{"formula": "WVSe4", "sg": "Cmmm, No. 65", "xc": "DFT (PBE)", "lowest zone-center optical phonon frequency (negative if imaginary) [cm^-1]": -30.70}
{"formula": "cubic Laves phase CaPd2", "xc": "DFT (PBE)", "average volume per atom [Å³ per atom]": 20}
{"formula": "Cs3AgO", "sg": "P63/mmc, No. 194", "case": "-2% biaxial strain in the (10-10) plane", "xc": "DFT (PBEsol)", "lowest zone-center optical phonon frequency (negative if imaginary) [cm^-1]": 20.87, "average high-frequency dielectric constant": 5.630, "directionally averaged long-wavelength refractive index": 2.373}
{"formula": "KAlO2", "sg": "Fd-3m", "xc": "PBEsol+D3", "average volume per atom [Å³ per atom]": 16, "observed": "KAlO2 (Pbca): volume = 14.35 Å³/atom (diffraction)"}
{"formula": "rock-salt CsCl", "xc": "MACE-MPA-0+D3(BJ) (machine-learned potential)", "average volume per atom [Å³ per atom]": 42, "observed": "volume = 43.24 Å³/atom (diffraction)"}
{"formula": "Cs2S3", "sg": "Cmc21", "case": "-2% biaxial strain in the (010) plane", "xc": "hybrid DFT (HSE06)", "theoretical energy band gap [eV]": 2.4}
{"formula": "YMn4Cu3O12", "sg": "Im-3, No. 204", "xc": "PBE+U", "average volume per atom [Å³ per atom]": 10, "observed": "volume = 9.63 Å³/atom (diffraction)"}
{"formula": "W2V2SeTe7", "sg": "P3m1, No. 156", "xc": "rev-vdW-DF2", "formation energy per atom [eV/atom]": -0.2}
{"formula": "VN", "sg": "Fm-3m, No. 225", "case": "at 9 GPa", "xc": "DFT (PBE)", "D(E_F) [states/eV per atom]": 0.825, "average Fermi velocity [10⁵ m/s]": 4.619}
{"formula": "Al4P2AsSb", "sg": "Pmm2", "xc": "DFT (PBE)", "formation energy per atom [eV/atom]": -0.5}
{"formula": "InGa3O6", "sg": "R3, No. 146", "case": "-2% biaxial strain in the (0001) plane", "xc": "DFT (PBEsol)", "average volume per atom [Å³ per atom]": 10}
{"formula": "InGaAs2", "sg": "R-3m, No. 166", "xc": "DFT (LDA)", "near-Fermi-level density of states (DOS, window half-width ≈ 0.2 eV) [states/eV per atom]": 0.523}
{"formula": "spinel CoGa2O4", "case": "+1% uniaxial strain along [110]", "xc": "SevenNet-0+D3(BJ) (machine-learned potential)", "E_strain [meV atom⁻¹]": 0.481, "uniaxial stress (+ tensile, − compressive) [GPa]": 1.444}
{"formula": "Li4Au3Cu3Ge2", "sg": "Cm, No. 8", "xc": "PET-MAD-S 1.6 (machine-learned potential)", "G_H [GPa]": 30.62, "Hill Young's modulus E_H [GPa]": 81.19}
{"formula": "CdZnTe2", "sg": "P-4m2", "xc": "GW (G0W0 from PBE)", "theoretical energy band gap [eV]": 1.4}
{"formula": "InSb", "sg": "Cmcm", "xc": "hybrid DFT (HSE06)", "theoretical energy band gap [eV]": 0.0, "observed": "InSb (F-43m): band gap = 0.17 eV (298 K)"}
{"formula": "BaC8", "sg": "Fddd, No. 70", "xc": "DFT (PBE)", "near-Fermi-level density of states (DOS, window half-width ≈ 0.4 eV) [states/eV per atom]": 0.188}
{"formula": "Li2NbBiO6", "sg": "R3, No. 146", "case": "+3.6% biaxial strain in the (0001) plane", "xc": "HSE06@PBE", "theoretical energy band gap [eV]": 1.4}
{"formula": "Mg7ZnO8", "sg": "Cmmm, No. 65", "xc": "DFT (LDA)", "largest O–ligand distance in the first coordination shell [Å]": 2.113}
{"formula": "HfTi3Si4", "sg": "Pm, No. 6", "case": "+2.4% uniaxial strain along [001], other dimensions held", "xc": "MACE-MPA-0 (machine-learned potential)", "E_strain [meV atom⁻¹]": 5.676, "uniaxial stress (+ tensile, − compressive) [GPa]": 4.862}
{"formula": "ZnCdSnO3", "sg": "P4mm, No. 99", "xc": "SevenNet-l3i5 (machine-learned potential)", "remark": "doubtful: it includes the strain energy of another functional's geometry", "formation energy per atom [eV/atom]": -1.0}
{"formula": "Na2TiMoO6", "sg": "R3, No. 146", "case": "+3% biaxial strain in the (0001) plane", "xc": "PET-OMAD-S (machine-learned potential)", "average volume per atom [Å³ per atom]": 12}
{"formula": "LaLuO3", "sg": "P3m1", "case": "on the lattice of LaScO3", "xc": "PW91", "theoretical energy band gap [eV]": 4.2, "observed": "unstrained LaLuO3 (perovskite, Pnma): optical gap = 5.6 eV"}
{"formula": "Nb4Se3", "sg": "R-3m, No. 166", "xc": "PET-OMat-S (machine-learned potential)", "lowest zone-center optical phonon frequency (negative if imaginary) [cm^-1]": -88.88}
{"formula": "In3PAs2", "sg": "Cmc21", "xc": "DFT (PBEsol)", "θ_D from the mean sound velocity [K]": 249.5}
{"formula": "Ca2AsBr", "sg": "P-6m2, No. 187", "xc": "DFT (r2SCAN)", "theoretical energy band gap [eV]": 1.6}
{"formula": "PdNi3Ge2Si2", "sg": "Pm, No. 6", "xc": "SevenNet-l3i5 (machine-learned potential)", "formation energy per atom [eV/atom]": -0.4}
{"formula": "HfTiN2", "sg": "P-6m2, No. 187", "xc": "DFT (PBE)", "length of lattice vector a [Å]": 3.058, "c [Å]": 5.281, "ρ_calc [g cm⁻³]": 9.877, "average nearest-neighbor distance ⟨d_NN⟩ [Å]": 2.191}
{"formula": "Sn2S3Se", "sg": "P3m1, No. 156", "case": "-1% biaxial strain in the (0001) plane", "xc": "GW (G0W0 from LDA)", "theoretical energy band gap [eV]": 0.8}
{"formula": "LaBi2FeO6", "sg": "R3", "xc": "PBE0", "largest on-site spin moment [μB]": 4.194}
{"formula": "monoclinic InSe", "case": "+2.4% biaxial strain in the (001) plane", "xc": "PET-MAD-S 1.6+D3(BJ) (machine-learned potential)", "average volume per atom [Å³ per atom]": 27}
{"formula": "SiGe", "sg": "R-3m", "xc": "DFT (PBE)", "K_0 [GPa]": 74}